r2SCAN gives rock-salt ScN in Fm-3m a bulk modulus of 213 GPa. As measured, ScN (Fm-3m) has a bulk modulus of 221 GPa (powder, synchrotron XRD in a diamond anvil cell to 53.9 GPa).

r2SCAN gives the (10-1) surface of Lu15BiO16Se8 in Cm a surface energy of 0.92 J/m².

r2SCAN predicts that the Nb2Sr3O8(11-20) surface in R-3m has a surface energy of 0.74 J/m².

RPBE predicts that Cu2Ni5V in I4/mmm (face: (1 1 4)) (remark: on (114)) has a potential of zero charge in RPBE of -0.10 V and a double layer's capacitance in RPBE of 21.1 μF/cm².

r2SCAN predicts that Sc3SbSe2 in R-3m has a magnetic moment of 0.00 μB per atom.

the study of a defect (r2SCAN, against HSE06's band edges) predicts that the O_{i} defect in forsterite (magnesium orthosilicate) in Pnma has a defect's formation energy in mid-gap, under the growth that favours it of 3.08 eV and an interstitial's formation energy in mid-gap, from its element of 1.98 eV.

r2SCAN predicts that Zr2NiP2 in P63/mmc has a formation energy of -1.42 eV per atom.

r2SCAN gives Ta5W4 in I4/mmm (remark: 71% if the elements aren't told apart) a share of the equilibrium shape on its main form of face of 43.7 %.

PBEsol gives the Ti5N2(5 1 0) surface in C2/c a surface energy of 2.39 J/m².

r2SCAN gives Gd2Co7 in R-3m an elongation of the equilibrium shape of 1, a flatness of the equilibrium shape of 1.06, a share of the equilibrium shape on its main form of face of 26 %, a mean surface energy of the equilibrium shape of 1.687 J/m², a formation energy of a 5 nm particle of 0.117 eV per atom and a sphericity of the equilibrium shape of 0.95.

r2SCAN+U predicts that LiMn4O8 in P212121 has a density of 4.31 g/cm³ and an energy above competing phases of 33 meV/atom.

r2SCAN predicts that galena (lead sulfide) has a bulk modulus of 58 GPa. Experiment gives it a bulk modulus of 58.6 GPa (galena, single crystal, 298 K, adiabatic).